Computed values

SevenNet-0 (machine-learned potential) gives Zn2ZrTi2SnO10 (Cm) a cell volume per atom of 12.8 Å3/atom.

SevenNet-0 (machine-learned potential) gives MnFePdNi (P3m1) a cell volume per atom of 12.7 Å3/atom.

r2SCAN+rVV10 predicts that YNi2CuGa4 (R-3m) has a cell volume per atom of 15.1 Å3/atom.

MACE-MPA-0 (machine-learned potential) predicts that SrGa2Te4 (Cccm) has a cell volume per atom of 34.3 Å3/atom. In experiments on it, the volume is 32.54 Å³/atom (diffraction).

PET-MAD-S 1.6 (machine-learned potential) predicts that CsKMg2SbAs (Imm2) has a cell volume per atom of 32.2 Å3/atom.

rev-vdW-DF2 gives 1T-TaS2 a cell volume per atom of 19.1 Å3/atom. In the lab, TaS2 (Fmm2) shows a volume of 35.06 Å³/atom (diffraction).

r2SCAN gives Ga4Al2N3AsP2 (R3) a cell volume per atom of 15.6 Å3/atom.

r2SCAN+SOC gives In2AlN2As (Imm2) a cell volume per atom of 17.2 Å3/atom.